DFT results

HSE06 run on ZnAuY2 in Fm-3m finished: theoretical VBM–CBM gap = 0.00 eV
vdW-DF-C09 run on NaBi in P63/mmc finished: ⟨vF⟩ = 4.045 10⁵ m/s
rev-vdW-DF2 run on Mo3WS2Se6 in P3m1 finished: enthalpy of formation = -0.73 eV per atom
HSEsol run on CdSiO3 in P21/c finished: theoretical VBM–CBM gap = 4.30 eV [measured: band gap = 5.1 eV (powder, 10 K, synchrotron UV-VUV luminescence excitation edge)]
MS0 run on Sn3Se4 in P21/c (remark: doubtful: it includes the strain energy of another functional's geometry) finished: enthalpy of formation = -0.25 eV per atom
r2SCAN-L run on Y2PtZn in P4/mmm finished: enthalpy of formation = -0.82 eV per atom
r²SCAN run on InCuCoSb in P2/m, +0.8% uniaxial strain along [010] finished: volume = 17.6 Å³/atom
PBEsol run on IrCo5Ni in Cmmm, +3% biaxial strain in the (100) plane finished: magnetization M = 1.22 μ_B/atom
HSE12s run on Sc3YO6 in R-3 finished: CBM effective mass = 1.22 m0
MACE-MPA-0 (machine-learned potential) run on VTiO4 in Cmmm finished: volume = 10.6 Å³/atom
DSH run on ZnMgPb2Te4 in Pm finished: theoretical Eg^dir = 2.518 eV
r2SCAN+D3(BJ)-ATM run on La3Pt2CuIn3 in P-62m, +3% shear strain between [0001] and [1-100] finished: theoretical VBM–CBM gap = 0.00 eV
AM05 run on CuPtFe in Imm2, spins 120° spiral finished: density of states within about 0.4 eV of the Fermi energy = 0.926 states/eV per atom, max. atomic spin moment ms = 2.802 Bohr magnetons, energy relative to the FM-initialized state = 168.0 meV per Fe atom
OFR2 run on Ga2Al2Co3Mn in P4/mmm, P4/mmm order with 17% unlike pairs finished: theoretical VBM–CBM gap = 0.00 eV
r²SCAN run on Pd12Hf2TiSc in I4/mmm, -0.5% uniaxial strain along [100] finished: theoretical VBM–CBM gap = 0.00 eV
PET-OMat-S (machine-learned potential) run on CaLaPt2Ni6B2 in P6/mmm, +1% biaxial strain in the (0001) plane finished: energy relative to the unstrained structure = 2.246 meV atom⁻¹, half-trace of the in-plane stress tensor (compression negative) = 2.577 GPa
MS-PBEl run on GeHfO3 in Pm-3m (remark: doubtful) finished: reciprocal of the direction-averaged inverse hole effective mass = 1.601 m0
B1WC run on InCd2NaS4 in Pmm2 finished: strong-absorption edge at α = 10 × 10⁴ cm⁻¹ = 3.152 eV, reflectance (589 nm) = 17.33 %, real refractive index (589 nm) = 2.425, imaginary part of the refractive index at 589 nm = 0.060, real refractive index (193 nm) = 2.403, imaginary part of the refractive index at 193 nm = 1.272
MS0 run on Al3Ga5As8 in R3m, R3m order with 25% unlike pairs (remark: doubtful: it includes the strain energy of another functional's geometry) finished: relative energy taking the R3m atomic ordering with 38% unlike-species pairs as zero = -0.090 meV atom⁻¹
LDA run on BiScO4 in Cmmm, -0.5% biaxial strain in the (010) plane finished: energy relative to the unstrained structure = 0.951 meV atom⁻¹, half-trace of the in-plane stress tensor (compression negative) = -2.466 GPa
PBEsol run on K2ZrTaN6 in Fm-3m finished: density of states within about 0.2 eV of the Fermi energy = 1.183 states/eV per atom, elastic constant C11 = 301.5 GPa, elastic constant C12 = 40.09 GPa, elastic constant C44 = -4.41 GPa
vdW-DF-cx run on Ga3PdCa3Ge2 in P-62m, +3% biaxial strain in the (0001) plane finished: density of states within about 0.2 eV of the Fermi energy = 0.312 states/eV per atom
MS-PBEl run on TiCo2IrSi5 in P3m1, -0.5% biaxial strain in the (0001) plane finished: volume = 13.9 Å³/atom
HSE06+D3 run on C2I4O2Pt2 in C2/c, at 2 GPa finished: theoretical VBM–CBM gap = 2.51 eV